[HSE06] Pd₃Se₂ [R32]: minimum optical phonon frequency ω_min at the Γ point (imaginary modes negative) = 114.4 cm^-1
[rVV10] B19 TiAu [Pmma]: average DOS within approximately ±0.2 eV of the Fermi level = 0.926 states/eV per atom, average band velocity magnitude at EF = 2.921 10⁵ m/s, spin polarisation near the Fermi level = 23.26 %, largest local magnetic moment (spin contribution) = 0.693 μ_B [expt.: ordered moment 0.15 μB (for Ti, at 2 K, by neutron diffraction, on a polycrystal)]
[N12-SX] Ge3Si [P3m1], +2% biaxial strain in the (0001) plane, other dimensions held: theoretical Eg = 0.5 eV
[r2SCAN+SOC] Ti₂TaMo₃ [Cmmm], +2% [100] uniaxial strain: theoretical Eg = 0.0 eV
[HSE06] La3AsO6 [R-3]: theoretical Eg = 3.7 eV
[PBEsol+D3(BJ)] Al₃AsSb₂ [I4̄m2], -3% [001] uniaxial strain: cell volume per atom = 26 Å3/atom
[HSE06] GdCuO₂ [P6₃/mmc], under biaxial strain of -3% in the (0001) plane, other dimensions fixed: theoretical Eg = 3.8 eV
[PBEsol] In₃AlSb₃As [Cm], -0.5% [100] uniaxial strain: cell volume per atom = 31 Å3/atom
[r²SCAN] Ti4Zn [I4/mmm]: phonon-limited in-plane resistivity ρab at room temperature = 55.50 μΩ·cm, c-axis resistivity due to electron-phonon scattering at room temperature = 101.7 μΩ·cm, electron-phonon coupling constant λ = 0.815, electron MFP at room temperature = 2.262 nm
[WC] ZrTiS₄ [Imma]: ΔHf = -1.6 eV per atom
[r²SCAN] Si₂S₃O [C2], biaxially strained by +1% in the (010) plane: minimum optical phonon frequency ω_min at the Γ point (imaginary modes negative) = 105.3 cm^-1
[PBEsol] Ta₃Cr [Immm]: average DOS within approximately ±0.2 eV of the Fermi level = 0.981 states/eV per atom, average band velocity magnitude at EF = 4.317 10⁵ m/s